| Compound | Space group | System | expt. | Theory | Remark | Result |
|---|---|---|---|---|---|---|
| tetragonal Ta2MoPd9 | P4/mmm, no. 123 | - | - | r²SCAN | - | magnetization M 0.35 μ_B/atom |
| trigonal Cr2Al | P-3m1, no. 164 | ++− spin pattern | - | HSE | doubtful: it includes the strain energy of another functional's geometry | magnetic energy difference ΔE vs. the FM-start calculation -0.001 meV per Cr atom |
| orthorhombic InAl3As3Bi | Amm2, no. 38 | - | - | SevenNet-l3i5 (machine-learned potential) | - | frequency of the lowest Γ-point optical mode (negative values denote imaginary frequencies) 39.34 cm^-1 |
| trigonal CdLaAu2Zn2 | P-3m1, no. 164 | +2.25% [11-20] uniaxial strain, lateral dimensions fixed | - | r²SCAN | - | DOS within ~0.2 eV of EF 0.517 states/eV per atom; total energy per atom referenced to zero strain 4.786 meV/atom; uniaxial normal stress (compression negative) 3.131 GPa |
| RhAl | P213 | - | - | MS2 | - | atomic volume 13.7 Å³ per atom |
| orthorhombic TlGaTe2 | Ama2, no. 40 | - | TlGaTe2 (I4/mcm): volume = 30.48 Å³/atom (diffraction) | r²SCAN | - | atomic volume 40.9 Å³ per atom |
| trigonal InAl5PSb5 | P3m1, no. 156 | - | - | r²SCAN | - | a-axis length 4.331 angstrom; c 21.29 angstrom; theoretical density 4.271 g/cm3; nearest-neighbor distance averaged over all atoms 2.613 angstrom |
| Mn3Co5Pt2 | P3m1 | - | - | PET-OMat-S (machine-learned potential) | - | arithmetic mean of the Voigt and Reuss shear moduli 106.8 GPa; Young's modulus (Voigt–Reuss–Hill average) 270.6 GPa; elastic stiffness c11 370.1 GPa; elastic stiffness c12 133.4 GPa; elastic stiffness c13 102.9 GPa; elastic stiffness c33 328.6 GPa |